Simulation summary

- B1 HoN, at the r2SCAN geometry: G0W0@HSE06 (remark: 4f levels left out) calculated least direct gap 1.68 eV [experimental value: HoN (Fm-3m): smallest direct gap 1.48 eV (film, optical spectroscopy)]
- AlClO (Pmmn): HSE06+D3 calculated least direct gap 7.74 eV
- CuRbS<sub>3</sub>Zr (Cmcm): HSE06+D3 calculated least direct gap 1.47 eV [experimental value: band gap 1.44 eV (diffuse reflectance)]
- Mn<sub>2</sub>Mo<sub>3</sub>O<sub>8</sub> (P6<sub>3</sub>mc), at the r2SCAN+U geometry: LC-ωPBE calculated least direct gap 8.03 eV
- demicheleite-(Cl) (BiClS), r2SCAN+rVV10 optimized structure: HLE17 calculated least direct gap 2.47 eV [experimental value: band gap 1.89 eV (experimental value quoted from Springer Materials)]
- CrOCl (Pmmn): PBE0 calculated least direct gap 4.37 eV [experimental value: band gap 2.8 eV (bulk)]
- Cs<sub>2</sub>Ge<sub>3</sub>S<sub>8</sub>Zn (P2<sub>1</sub>/c): r2SCAN0 (remark: it relaxed far from the starting structure) calculated least direct gap 4.34 eV
- B1 IK, r2SCAN+rVV10 optimized structure: PBE0 calculated least direct gap 5.72 eV [experimental value: band gap 6.2 eV (B1 (NaCl-type))]